Calculated properties

When tetragonal MgTiZr₂C in P4/mmm is calculated with PET-OMAD-S (machine-learned potential), the volume per atom is 17.5 Å³ per atom.
When tetragonal Ta₈CuRuRh₂ in I4/mmm is calculated with DFT-r2SCAN, the volume per atom is 16.5 Å³ per atom.
When hexagonal LAO in P6₃/mmc is calculated with DFT-PBEsol, the volume per atom is 13.4 Å³ per atom. When LaAlO3 (Pm-3m) is measured, the volume is 11.08 Å³/atom (diffraction).
We ran PET-MAD-S 1.6 (machine-learned potential) on hexagonal V₄GaSnC₂ in P6̄m2 and found that its volume per atom is 12.6 Å³ per atom.